| crystal | space group | case | measured | method | result |
|---|---|---|---|---|---|
| Co2PtAl2 | I4/mmm | - | - | LDA | electronic DOS in a window of about ±0.2 eV centered on the Fermi energy 0.966 states/eV per atom; spin polarization ratio near the Fermi energy -65.27 %; largest atomic spin magnetic moment 1.289 μ_B |
| GeAs2S2Te2 | R3m | - | - | rev-vdW-DF2 | mean atomic volume 23.8 Å³ per atom |
| GeSi2N4 | R3m | uniaxial [0001] strain of +3% | - | PBE | ΔE vs. the undeformed cell 15.06 meV per atom; applied uniaxial stress (σ > 0 for tension) 17.48 GPa |
| Tl2CO3 | C2/m | +4.5% biaxial strain in the (010) plane, other dimensions held | - | r2SCAN | ΔE vs. the undeformed cell 10.26 meV per atom; avg. in-plane stress (+ = tension) 2.101 GPa |
| Co3Cu2 | Immm | - | - | MEAM (force field) | bulk modulus B0 169 GPa |
| ZrTi4N5 | I4/m | (001) in-plane biaxial strain of +2% | - | GFN1-xTB (tight binding) | ΔE vs. the undeformed cell 10.25 meV per atom; avg. in-plane stress (+ = tension) 7.595 GPa |
| ideal beta-cristobalite silica | - | uniaxial [001] strain of -2.4% | unstrained SiO2 (P3121): band gap 8.6 eV (XPS valence edge plus core-level electron energy loss onset) | B3LYP | calculated bandgap 7.30 eV |
| CoPd | P3m1 | +0.75% uniaxial strain along [1-100] | - | MACE-MPA-0 (machine-learned potential) | ΔE vs. the undeformed cell 0.457 meV per atom; applied uniaxial stress (σ > 0 for tension) 1.451 GPa |